{"formula": "InGa3AlN5", "sg": "Imm2", "xc": "GGA-PBE", "calculated smallest valence-to-conduction band gap at the same k-point [eV]": 1.192}
{"formula": "B11 ZrAg", "sg": "P4/nmm", "xc": "GGA-PBEsol", "single-crystal elastic constant C13 [GPa]": 100.2, "single-crystal elastic constant C33 [GPa]": 163.5, "single-crystal elastic constant C44 [GPa]": 77.66, "Poisson's ratio from the Hill-averaged bulk and shear moduli": 0.308, "longitudinal sound speed in the polycrystalline material [km s⁻¹]": 4.750, "transverse wave speed c_T in a polycrystalline solid [km s⁻¹]": 2.501}
{"formula": "trigonal selenium", "sg": "P3₂21", "xc": "PBE+D3(BJ)", "mean atomic volume [Å3/atom]": 24.4, "experiment": "volume 26.10 Å³/atom (diffraction)"}
{"formula": "Pb₂HfSnO₆", "sg": "Pmm2", "xc": "GGA-PBEsol", "remark": "doubtful", "mean bond length between the Hf site and its 6 nearest neighbours [Å]": 2.065}
{"formula": "ordered GeS₀.₂₅Se₀.₅Te₀.₂₅", "sg": "Pm", "case": "uniaxial strain ∥ [010]: +3%", "xc": "DFT-LDA", "electron band mass [m_0]": 0.20}
{"formula": "AuVF6", "sg": "P42/mcm", "xc": "r²SCAN", "maximum local spin moment [Bohr magnetons]": 0.000}
{"formula": "hafnium disilicide", "sg": "Fm-3m", "xc": "PET-MAD-S 1.6 (machine-learned potential)", "relative energy vs. the Cmcm polymorph [meV per atom]": 828.3}
{"formula": "GaAlNAs", "sg": "P3m1", "case": "-1% equibiaxial strain in (0001)", "xc": "GGA-PBEsol", "(0001) out-of-plane strain [%]": 0.620}
{"formula": "NaGe₂", "sg": "P-3m1", "xc": "PET-OMat-S (machine-learned potential)", "incompressibility [GPa]": 29}
{"formula": "Ba3Ti2PbO9", "sg": "Amm2", "case": "at 16 GPa", "xc": "GGA-PBE", "electron band mass [m_0]": 0.50}
{"formula": "ordered SrI₀.₂₅Cl₁.₇₅", "sg": "Pm", "xc": "DFT-LDA", "low-frequency dielectric constant": 11.2}
{"formula": "ScNiAs", "sg": "F-43m", "xc": "r²SCAN", "mean atomic volume [Å3/atom]": 16.3}
{"formula": "SrAl2ZrO6", "sg": "R32", "xc": "GGA-PBEsol", "remark": "doubtful", "directionally averaged hole effective mass (harmonic mean) [m_0]": 1.918}
{"formula": "In2GaAlAs4", "sg": "Cm", "case": "on the lattice of In2GaAlP4", "xc": "GGA-PBEsol", "remark": "doubtful", "average electronic part of the relative permittivity": 11.69, "mean long-wavelength refractive index": 3.420}
{"formula": "SiGe", "sg": "Pmma", "case": "+1.2% uniaxial strain along [001]", "xc": "GFN1-xTB (tight binding)", "total energy per atom referenced to zero strain [meV per atom]": 0.804, "uniaxial stress σ (positive in tension) [GPa]": 0.935}
{"formula": "GdAgOSe", "sg": "I4₁md", "xc": "GGA-PBEsol", "unit-cell parameter a [Å]": 5.330, "cell parameter along the c axis [Å]": 10.69, "theoretical density [g/cm^3]": 7.878, "average nearest-neighbor distance [Å]": 2.346}
{"formula": "B1 lithium chloride", "case": "+2% equibiaxial strain in (111)", "xc": "DFT-LDA", "average electronic part of the relative permittivity": 3.148, "mean long-wavelength refractive index": 1.774, "signed birefringence (n_ε − n_ω)": -0.003, "experiment": "unstrained LiCl (Fm-3m): refractive index 1.662 (at 589.3 nm, immersion method); unstrained LiCl (NaCl structure, Fm-3m): electronic permittivity 2.75 (290 K)"}
{"formula": "tetragonal NbRu", "xc": "r²SCAN", "density of states within about 0.2 eV of the Fermi energy [states/eV per atom]": 1.107, "mean magnitude of the group velocity on the Fermi surface [10⁵ m/s]": 4.701}
{"formula": "Rh2AuAg", "sg": "P2/m", "case": "on the lattice of Pt2AuAg", "xc": "revPBE", "density of states within about 0.2 eV of the Fermi energy [states/eV per atom]": 1.527, "mean magnitude of the group velocity on the Fermi surface [10⁵ m/s]": 2.861, "spin polarisation near the Fermi level [%]": -23.11, "maximum local spin moment [Bohr magnetons]": 0.338}
{"formula": "RuNbN₂", "sg": "P4/mmm", "xc": "PET-MAD-S 1.6 (machine-learned potential)", "mean atomic volume [Å3/atom]": 10.3}
{"formula": "Au₃InSn₄", "sg": "P-3m1", "xc": "PET-MAD-S 1.6 (machine-learned potential)", "lowest ω_opt(Γ) (< 0 if imaginary) [cm^-1]": 14.51}
{"formula": "GeSSe", "sg": "P3m1", "xc": "r2SCAN+rVV10", "density of states within about 0.2 eV of the Fermi energy [states/eV per atom]": 0.160}
{"formula": "beta-Pd3Mg", "sg": "Pm-3m", "xc": "GGA-PBE", "remark": "without LO-TO splitting", "ω_max(Γ) [cm^-1]": 246}
{"formula": "NbWSSe₃", "sg": "P3m1", "case": "+0.5% equibiaxial strain in (0001)", "xc": "GFN1-xTB (tight binding)", "mean atomic volume [Å3/atom]": 18.0}
{"formula": "TiVO₄", "sg": "Cmmm", "case": "-2.4% biaxial strain in (100), no Poisson relaxation", "xc": "GGA-PBE", "density of states within about 0.2 eV of the Fermi energy [states/eV per atom]": 0.421, "spin polarisation near the Fermi level [%]": 98.69, "maximum local spin moment [Bohr magnetons]": 1.051}
{"formula": "ScInGa₂O₆", "sg": "P-3m1", "case": "+4.5% shear, axes [0001] and [1-100]", "xc": "DFT-LDA", "electron band mass [m_0]": 0.28}
{"formula": "Mn₆IrPd", "sg": "P-6m2", "xc": "GGA-PBE", "density of states within about 0.2 eV of the Fermi energy [states/eV per atom]": 0.773}
{"formula": "ordered ZrTa₀.₅Nb₀.₅N₂", "sg": "Pmm2", "xc": "SevenNet-0 (machine-learned potential)", "enthalpy of formation [eV/atom]": -1.37}
{"formula": "TaVSe₅", "sg": "P2/m", "xc": "AM05", "total magnetic moment per atom [μB per atom]": 0.08}
{"formula": "K2AgI3", "sg": "P-3m1", "xc": "WC", "calculated electronic band gap [eV]": 2.40}
{"formula": "ordered Ta₀.₅Nb₀.₅W", "sg": "Pmmm", "xc": "GGA-PBE", "mean atomic volume [Å3/atom]": 17.0}
{"formula": "ordered CdS₀.₅Te₀.₅", "sg": "P-4m2", "xc": "WC", "mean atomic volume [Å3/atom]": 29.4}